Computed values

* IrNaK2H6 (Fm-3m), (110) facet, 5.7 Å thin film: HSE06 computed band gap 3.2 eV
* MnTl2BrCl5 (I4mm): LDA magnetic moment per atom 0.3 μB per atom
* BeZn2S3 (Imm2), (010) surface, 21.9 Å film: r²SCAN+D3(BJ)-ATM E_surf 0.7 J/m²
* Ba2As (I4/mmm), point defect P_As, 1-in-10 replacement: OFR2 (remark: doubtful: it includes the strain energy of another functional's geometry) substitution energy 0.3 eV
* Mo2YLaO8 (I-4m2): MACE-MPA-0 (machine-learned potential) ΘD (elastic) 306.8 K
* CuNbO3 (R-3): HSE06 computed band gap 2.7 eV [experiment: CuNbO3 (C2/m): band gap 2.0 eV]
* Pb3Fe2TaO9 (P-3m1): r²SCAN length of lattice vector a 5.588 angstrom, lattice parameter c 6.877 angstrom
* MgP2 (P43212), point defect Sb_P (site 1 of 2), 1-in-32 replacement: DD-r²SCANH computed largest eigenvalue gap in the neighborhood of the Fermi level 2.177 eV, computed energy gap between occupied and unoccupied states 2.177 eV
* AuTi3H3 (Pm-3n), point defect W_Ti, 1-in-12 replacement: HSE06 (remark: doubtful: it includes the strain energy of another functional's geometry) substitution energy 1.7 eV
* LaCoPdP2 (Cmme), Fe substituting for Pd, 1 in 6: HSE06 D(E) averaged from about 0.4 eV below to about 0.4 eV above EF 0.282 states/eV per atom, spin polarization near EF -2.10 %, total spin moment ms of the cell 3.253 μB, largest local magnetic moment (spin contribution) 3.163 μB
* In2Ca2LiNaF12 (P3): r²SCAN NaCaInF6–LiCaInF6 mixing energy (P3 endmembers as reference) 2.665 meV atom⁻¹
* Sc3MnAl3Si2 (P-62m), (10-10) surface, 17.1 Å film: r²SCAN (remark: not the ground state) mean nearest-neighbour distance 2.624 angstrom, film thickness measured between the outermost atomic centers 15.96 angstrom, minimum atomic pair distance r_min 2.539 angstrom